Simulation summary

Within PBEsol, rhombohedral Mg₂TiGeO₆ (R3, rhombohedral) is found to have an εs of 17.
Within r2SCAN, Ba6N2BiSb (P-6m2) (remark: doubtful) is found to have an εs of 35.
rhombohedral ScInF₆ (R3̄, rhombohedral) was studied in r2SCAN, where its εs equals 6.
Within r2SCAN, B3 silver chloride is found to have an εs of 6. Experimentally, AgCl (Fm-3m) has a static permittivity of 12.3 (at 2 MHz).
Within PBE, NaInSi2O6 (C2/c) is found to have an εs of 8.
Within PBEsol, ilmenite-type magnesium metagermanate (R3̄, rhombohedral) is found to have an εs of 11. Experimentally, MgGeO3 (Pbca) has a static permittivity of 6.8 (polycrystal, microwave dielectric measurement).
Within r2SCAN, orthorhombic LiC (Immm, orthorhombic) is found to have an εs of 6.
Within PBEsol, monoclinic ordered In₀.₅Ga₀.₅AlO₃ (Cm, monoclinic) is found to have an εs of 10.
cubic Ca₂OsH₆ (Fm3̄m, cubic) was studied in PW91, where its εs equals 12.